Calculated properties

formula, symmetry, system, measured, functional, volume [Å³/atom]
cotunnite HfO2, Pnma, uniaxial strain ε = -1% along [010], unstrained HfO2 (P21/c): volume = 11.53 Å³/atom (diffraction), DFT-r2SCAN, 10
Mg2BeZnSe4, I-42m, -, -, DFT (LDA), 22
SrS2, I4/mcm, under 3 GPa pressure, -, DFT-r2SCAN, 23
α-Sn, Fd-3m, -3% uniaxial strain along [110], unstrained Sn (Fd-3m): volume = 34.19 Å³/atom (diffraction), DFT-PBEsol, 34
Y3ZrO, Pm-3m, -, -, rSCAN, 23
Hf5Co, P4/mmm, -, -, DFT-HSE06, 20
ordered In0.5Al0.5Se, R3m, -, -, DFT (LDA), 22
NaLiCuPS4, I-4, -, -, DFT-PBEsol, 19
CdRhPdZn, F-43m, -, -, DFT (LDA), 14
CaZr2SO8, Cmmm, -, -, DFT-PBEsol, 11
ordered Cd0.75Hg0.25S0.75Te0.25, R3m, -, -, DFT-PBEsol, 27
Si5Se7, C2/m, -, -, SOGGA11, 19
SrPdZn2, R3m, -, -, DFT-PBEsol, 22
HfAg2In, Fm-3m, -, -, SCAN, 19
ordered Zr0.75Ti0.25O2, P-43m, -0.8% (001) biaxial strain, -, DFT-PBEsol, 11
B2CO, I-42d, -, -, DFT-r2SCAN, 6